Task: estimate the PBEsol result for orthorhombic Y4SiGeTe2 (Cmmm).
Answer: mean atomic volume 26.1 Å^3/atom

Task: estimate the PBEsol result for monoclinic V3NiO8 (Cm).
Answer: mean atomic volume 11.0 Å^3/atom

Task: estimate the HSE06 result for orthorhombic Hf2NbSn (Cmcm).
Answer: mean atomic volume 20.5 Å^3/atom

Q: What does PBEsol give for hexagonal Cs2Zn2SbP (P-6m2) (P-6m2 ordered phase, 0% dissimilar pairs)?
A: The mean atomic volume is 31.7 Å^3/atom.

Q: What does PET-OMAD-S (machine-learned potential) give for orthorhombic HfRhSn (Pnma)?
A: The mean atomic volume is 18.7 Å^3/atom.

Q: What does r2SCAN give for μ-Nb6Co7 (R-3m) (at 10 GPa)?
A: The mean atomic volume is 13.0 Å^3/atom.

Q: What does r2SCAN give for Th3P4-type La3Te4 ([110] axis strained uniaxially by -1%)?
A: The mean atomic volume is 32.6 Å^3/atom.
Experimentally, unstrained La3Te4 (I-43d) has a volume of 31.79 Å³/atom (diffraction).

Task: estimate the HSE06+D3 result for triclinic C16H12N8Se2 (P-1).
Answer: mean atomic volume 10.9 Å^3/atom

Q: What does EAM (force field) give for monoclinic Co4Pd3Pt2 (C2/m)?
A: The mean atomic volume is 13.2 Å^3/atom.

Q: What does PET-OMat-S (machine-learned potential) give for orthorhombic Mn3Cu2Zn3 (Immm)?
A: The mean atomic volume is 13.2 Å^3/atom.

Q: What does PET-MAD-S 1.6+D3(BJ) (machine-learned potential) give for LaY5Sc2O12 (P1) (at 9 GPa)?
A: The mean atomic volume is 13.6 Å^3/atom.

Task: estimate the PBEsol result for cubic cesium platinum iodide (Fm-3m) (biaxially strained by +1.5% in the (111) plane).
Answer: mean atomic volume 40.8 Å^3/atom
Experiment gives unstrained Cs2PtI6 (Fm-3m) a volume of 38.59 Å³/atom (diffraction).

Task: estimate the MS-PBEl result for hexagonal CN (P6_3mc).
Answer: mean atomic volume 6.4 Å^3/atom

Q: What does optPBE-vdW give for monoclinic La4OsRhFe2Si8 (Cm) (biaxially strained by +1.5% in the (001) plane)?
A: The mean atomic volume is 19.3 Å^3/atom.

Q: What does r2SCAN give for CdPbHg4Se2Te4 (C2)?
A: The mean atomic volume is 32.4 Å^3/atom.

Q: What does PBEsol give for trigonal Ga2Al4As5P (P3m1)?
A: The mean atomic volume is 22.4 Å^3/atom.

Task: estimate the SCAN+rVV10 result for tetragonal Hf2SiGeO8 (I-4m2).
Answer: mean atomic volume 11.0 Å^3/atom

Q: What does BEEF-vdW give for orthorhombic indium(III) telluride (Imm2)?
A: The mean atomic volume is 39.0 Å^3/atom.
In experiments on In2Te3 (F-43m), the volume is 35.18 Å³/atom (diffraction).

Q: What does PBEsol give for orthorhombic PuIn2 (Cmmm) (biaxially strained by +1.5% in the (100) plane) (remark: not the ground state)?
A: The mean atomic volume is 23.9 Å^3/atom.

Q: What does HSE06 give for alpha-magnesium pyrovanadate (P2_1/c)?
A: The mean atomic volume is 11.7 Å^3/atom.
As measured, Mg2V2O7 (P21/c) has a volume of 11.74 Å³/atom (diffraction).

Q: What does SevenNet-0 (machine-learned potential) give for orthorhombic CaMn2O5 (Pmmn) ([001] axis strained uniaxially by +2%)?
A: The mean atomic volume is 11.0 Å^3/atom.

Q: What does HSE06+D3 give for InGaO3 (Cmc21)?
A: The mean atomic volume is 12.7 Å^3/atom.
When InGaO3 (P63/mmc) is measured, the volume is 11.42 Å³/atom (diffraction).

Q: What does PBEsol give for cubic TiCoNiZn (F-43m)?
A: The mean atomic volume is 11.9 Å^3/atom.

Q: What does r2SCAN give for hemusite (Cu6SnMoS8) (at 2 GPa)?
A: The mean atomic volume is 19.1 Å^3/atom.